Simulation summary

We ran PBE on NiPt₃GeSi₃ (Pm) and found that its atomic volume is 15.0 Å^3/atom.
We ran LDA on cubic perovskite CsPbBr₃ and found that its atomic volume is 38.7 Å^3/atom. When it is measured, the volume is 40.45 Å³/atom (diffraction).
We ran PET-OMat-S (machine-learned potential) on YMn₂GeC (Cmcm) and found that its atomic volume is 14.3 Å^3/atom.
We ran PBE on SrPbS₂O₆ (Pm) and found that its atomic volume is 15.1 Å^3/atom.
We ran PW91 on AgLi3 (Fm-3m) and found that its atomic volume is 16.5 Å^3/atom.
When Na₂Li₄MnCl₈ (I4/mmm) is calculated with r2SCAN+rVV10, the atomic volume is 19.6 Å^3/atom.
We ran PET-OMAD-S (machine-learned potential) on Hg3ZnS2Te2 (Cm) and found that its atomic volume is 27.9 Å^3/atom.
We ran PBE on Ca6SnGeO2 (Fm-3m) and found that its atomic volume is 22.3 Å^3/atom.